At the MACE-MPA-0 (machine-learned potential) level, Ba2SbTaO6 (P4/mmm) shows an average volume per atom of 15.6 Å^3/atom.
According to PET-OMat-S+D3(BJ) (machine-learned potential), AlBN2 (Pmm2) (at 4 GPa) has an average volume per atom of 10.5 Å^3/atom.
According to DFT (PBEsol), LaPdCu4 (R3m) has an average volume per atom of 15.5 Å^3/atom.
According to GFN1-xTB (tight binding), TiV4C3 (P63/mmc) (at 5 GPa) has an average volume per atom of 10.1 Å^3/atom.
At the AM05 level, tetragonal Rh3PtNi2Al6 (No. 99) ((001) biaxial strain, ε = -1.5%) shows an average volume per atom of 12.8 Å^3/atom.
At the DFT (PBEsol) level, trigonal RhNi2 (No. 164) shows an average volume per atom of 11.7 Å^3/atom.
According to PET-OMAD-S (machine-learned potential), rhombohedral SrCa4S5 (No. 166) has an average volume per atom of 23.2 Å^3/atom.
At the DFT (r2SCAN) level, marcasite-type RuAs2 (Pnnm) (+1.5% uniaxial strain along [010]) shows an average volume per atom of 17.0 Å^3/atom. As measured, unstrained RuAs2 (Pnnm) has a volume of 16.61 Å³/atom (diffraction).
At the DFT (PBEsol) level, trigonal In7AlP3Sb5 (No. 156) ((0001) biaxial strain, ε = +0.8%) shows an average volume per atom of 30.4 Å^3/atom.
According to PET-OMAD-S (machine-learned potential), orthorhombic Si2NbTa2C5 (No. 44) has an average volume per atom of 10.1 Å^3/atom.
At the vdW-DF-cx level, Mo4S5Te3 (Pm) shows an average volume per atom of 20.5 Å^3/atom.
At the GFN1-xTB (tight binding) level, Pd shows an average volume per atom of 15.8 Å^3/atom. When it is measured, the volume is 14.71 Å³/atom (diffraction).
At the vdW-DF2 level, cubic AuSb2 (No. 205) shows an average volume per atom of 29.8 Å^3/atom. Experiment gives it a volume of 24.60 Å³/atom (diffraction).
At the PET-OMat-S (machine-learned potential) level, rhombohedral AuAgCd6 (No. 166) shows an average volume per atom of 20.6 Å^3/atom.
According to Stillinger-Weber (force field), Zn2HgS2Te (P3m1) has an average volume per atom of 24.0 Å^3/atom.
At the MACE-MPA-0 (machine-learned potential) level, Co4N (Pm-3m) shows an average volume per atom of 10.1 Å^3/atom.